Crystal  Symmetry  System  Functional  Result  observed
L12 Fe3Ga  Pm-3m  -1% uniaxial strain along [110]  r²SCAN  average volume per atom 12.0 Å^3/atom  unstrained Fe3Ga (Pm-3m): volume = 12.67 Å³/atom (diffraction)
intermetallic Pd₅Mn  #65  -  r²SCAN  net magnetic moment μ 0.94 μ_B/atom  -
intermetallic HfMn₂Ag₃  #123  -  GGA-PBEsol  electronic density of states near the Fermi level (within about 0.4 eV) 0.764 states/eV per atom; maximum zone-centre vibrational frequency of the computational cell 210.4 cm^-1; largest atomic spin magnetic moment 3.876 μB  -
intermetallic RuFeCoGa  #216  -  MACE-MPA-0 (machine-learned potential)  average volume per atom 12.9 Å^3/atom  -
cesium sodium phosphide CsNa₂P  #160  -  HSE  lattice parameter a 4.986 Å; lattice constant c 19.45 Å; density 2.498 g/cm³; average distance from each atom to its closest neighbor 3.041 Å  -
chromium telluride CrTe₃  #11  -  PBEsol+DMFT  largest local d moment surviving at long times in the paramagnet 2.543 μB; instantaneous d-shell moment (maximum over sites) 2.981 μB  -
lead cadmium sulfide Pb₃CdS₄  #74  -  r²SCAN  hole effective mass mh* harmonically averaged over directions 0.259 m_0; configurational energy (P4/mmm ordering taken as zero) -12.71 meV per atom  -
intermetallic MnCrIr₂  #10  -  PET-OMat-S (machine-learned potential)  ΔHf -0.24 eV/atom  -
cesium potassium phosphide CsK₅P₂  #156  -  GGA-PBEsol  elastic modulus C33 30.92 GPa; elastic modulus C44 5.18 GPa; ν (Hill average) 0.328; polycrystalline longitudinal elastic wave velocity vl 3.168 km/s; vt (polycrystal) 1.602 km/s; Debye temperature from elastic wave velocities 162.6 K  -
intermetallic Ta₃WFe₂  #123  -  GGA-PBEsol  average volume per atom 14.9 Å^3/atom  -
CH4Bi2O  P-421m  at 3 GPa  r2SCAN+rVV10  calculated band-gap energy 0.00 eV  -
Al₄CO₄  #36  -  r²SCAN  lattice parameter a 5.735 Å; lattice parameter b 8.533 Å; lattice constant c 9.090 Å; density 2.746 g/cm³; average distance from each atom to its closest neighbor 1.799 Å  a = 5.76, b = 8.537, c = 9.121 Å (diffraction, on the paper's own axes)